Computed values

crystal, symmetry, system, method, remark, volume [Å3/atom], experiment
orthorhombic Al1 Fe1 Ge1, #62, -, PBEsol, -, 12.9, -
orthorhombic Mn1 V1, #74, -, PET-OMat-S (machine-learned potential), -, 11.9, Mn1 V1 (Pm-3m): volume = 12.19 Å³/atom (diffraction)
rhombohedral ordered LuTe0.5S0.5, #166, -, LDA, -, 21.8, -
cubic Cs2 H6 Si1, #225, uniaxially strained by -2% along [001], GAM, -, 18.1, -
Mg2CoAs2O8, P-1, -, PET-OMat-S (machine-learned potential), -, 12.7, -
Mn7Pt, P4/mmm, -, SevenNet-0 (machine-learned potential), not the ground state, 11.3, -
rhombohedral Ge1 S10 Sb6, #166, -1.5% equibiaxial strain in (0001), r2SCAN+rVV10, -, 23.4, -
tetragonal Ba3 Ge1 S4, #123, -, PBEsol, -, 29.1, -
cubic Ni7 Sn1, #225, -, PET-OMat-S (machine-learned potential), -, 11.9, -
hexagonal Ga2 Ir1 Ti6, #189, -, r2SCAN+rVV10, -, 16.3, -
tetragonal N2 O1 Ta1 Y1, #99, at 10 GPa, LAK, -, 13.0, -
ZnTe, P63/mmc, at 2 GPa, TM, -, 26.7, ZnTe (F-43m) at ambient pressure: volume = 28.08 Å³/atom (diffraction)
Ga5N2Sb3, Cm, -, PBEsol, -, 20.3, -
TiMo2Cu, P4mm, -, EAM (force field), doubtful: it relaxed to a cell whose proportions differ from the given one's by over 8%, 15.3, -
In4N2AsSb, P-4m2, +1.5% uniaxial strain along [100], r2SCAN, -, 22.7, -
orthorhombic B2 Ti1 V1, #26, at 15 GPa, PET-OMAD-S (machine-learned potential), -, 9.0, -